[PBEsol] ordered Mg0.5Zn0.5Te (space group P-4m2, #115): average volume per atom = 30 A^3/atom
[HSE06] wurtzite SiC, biaxially strained by +3% in the (0001) plane: calculated bandgap energy = 3.3 eV; vs expt.: unstrained SiC (2H, P63mc): band gap = 3.2 eV
[r²SCAN] RuAl2 (space group I4/mmm): elastic stiffness coefficient c44 = 183.5 GPa, Hill-averaged Poisson ratio = 0.203, longitudinal wave speed c_L in a polycrystal = 7.660 km/s, speed of sound (shear waves, polycrystal) = 4.677 km/s, θ_D from elastic constants = 642.5 K; vs expt.: RuAl2 (orthorhombic TiSi2 type, Fddd): Debye temperature = 520 K (ceramic, from elastic constants, ultrasonic pulse echo)
[MACE-MPA-0 (machine-learned potential)] CoCuNi (space group P3m1, #156): average volume per atom = 11 A^3/atom
[SevenNet-0 (machine-learned potential)] R8 Si (space group R-3), +1% biaxial strain in the (0001) plane: minimum optical phonon frequency ω_min at the Γ point (imaginary modes negative) = 130.5 cm-1
[PET-OMAD-S (machine-learned potential)] ordered Hf0.5Ti0.5Se2 (space group P-4m2, #115), under 4 GPa: average volume per atom = 21 A^3/atom
[rigid-ion Morse (force field)] Ba2CaSn3O9 (space group P4/mmm): average volume per atom = 14 A^3/atom
[PBE] zinc blende InP, biaxially strained by +2% in the (001) plane (remark: without LO-TO splitting): top zone-centre optical mode = 278 cm-1; vs expt.: InP (F-43m): highest zone-centre phonon = 304 cm⁻¹ (at room temperature, by Raman scattering, on a single crystal)
[r²SCAN] K2CuCl4 (space group P4/mmm, #123) (remark: not the ground state): average volume per atom = 29 A^3/atom
[PBE] ordered TiSi0.5Ge0.5 (space group C2/m, #12): average volume per atom = 16 A^3/atom
[MS2] HfTiNbN3 (space group P-3m1, #164), P-3m1 ordering, 0% unlike pairs (remark: doubtful: it includes the strain energy of another functional's geometry): formation energy from the elements = -1.6 eV/atom
[MACE-MPA-0 (machine-learned potential)] ordered Ta0.2Nb0.8N (space group P-6m2, #187), biaxially strained by +1.2% in the (11-20) plane: energy relative to the unstrained structure = 7.313 meV/atom, average of the two in-plane principal stresses (tension taken as positive) = 8.791 GPa
[SevenNet-0 (machine-learned potential)] RuCoBr6 (space group P-31m, #162) (remark: doubtful: it includes the strain energy of another functional's geometry): formation energy from the elements = -0.4 eV/atom
[SevenNet-l3i5 (machine-learned potential)] NbTaC (space group P3m1): minimum optical phonon frequency ω_min at the Γ point (imaginary modes negative) = 148.4 cm-1
[PBE] KYIn2P2 (space group Pmm2), at 3 GPa: electronic density of states near the Fermi level (within about 0.2 eV) = 0.331 states/eV per atom
[SCAN] Mn2Ag4GaSi (space group R-3m, #166): electronic density of states near the Fermi level (within about 0.2 eV) = 0.273 states/eV per atom, spin polarization around the Fermi energy = -14.58 %, maximum spin magnetic moment on a single atom = 4.074 Bohr magnetons
[AM05] TaSe2, sheet: electronic density of states near the Fermi level (within about 0.2 eV) = 0.810 states/eV per atom
[r²SCAN] Sn2S3Te (space group C2), at 1.5 GPa: longest S–X distance (X = first-shell neighbor) = 2.420 Å, volume strain ε_V = -9.771 %
[PBEsol] Co2NiSi6 (space group Immm, #71), uniaxial ε_[001] = +1.5%, ε_⊥ = 0: nearest-neighbor distance averaged over all atoms = 2.308 Å, minimum first-shell distance around Ni = 2.321 Å, longest Ni–X distance (X = first-shell neighbor) = 2.349 Å
[PBEsol] SnSi4C5 (space group R3m), -2.4% uniaxial strain along [1-100], other dimensions held: nearest-neighbor distance averaged over all atoms = 1.891 Å, minimum first-shell distance around Sn = 2.040 Å, longest Sn–X distance (X = first-shell neighbor) = 2.182 Å
[PBE+D4] LiZnC12 (space group P6/mmm, #191), biaxially strained by +1.6% in the (11-20) plane: electronic density of states near the Fermi level (within about 0.4 eV) = 0.134 states/eV per atom
[LDA] ordered Ta0.125Nb0.875C (space group P2/m, #10), biaxially strained by +2% in the (001) plane: electronic density of states near the Fermi level (within about 0.4 eV) = 0.369 states/eV per atom
[PBE+D3(BJ)] Ga4TeSeS2 (space group P3m1, #156): elastic stiffness coefficient c13 = 11.47 GPa, elastic stiffness coefficient c33 = 35.75 GPa, elastic stiffness coefficient c44 = 11.12 GPa
[LDA] Mg2SSe (space group Cm): directional harmonic mean hole mass ⟨1/m_h*⟩⁻¹ = 0.665 mₑ
[PBE] SnSb2Te4, 2D form, ε_biax = +2.4% in plane: energy relative to the unstrained structure = 7.089 meV/atom, avg. in-plane σ_2D (tension > 0) = 2.133 N/m
[PBE] PdFe (space group Pm-3m, #221) (remark: not the ground state): free-carrier plasma energy averaged over all directions = 5.910 eV
[PBE+U] Sr4Co2In2O9 (space group Fmmm, #69): average volume per atom = 16 A^3/atom
[PBEsol] VWSe4, 2D form: workfunction = 5.4 eV
[rev-vdW-DF2] Sc2Ge2Te5 (space group P-3m1, #164), biaxially strained by +1% in the (11-20) plane: calculated direct gap E_g,dir = 0.787 eV
[PET-OMAD-S (machine-learned potential)] Mg2PtHg (space group P63/mmc, #194): elastic stiffness coefficient c44 = 15.14 GPa
[rVV10] CuGeO2 (space group P4/nmm, #129): formation energy from the elements = -0.9 eV/atom
[PBE] CuSbZr2O6 (space group P4/mmm): formation energy from the elements = -2.0 eV/atom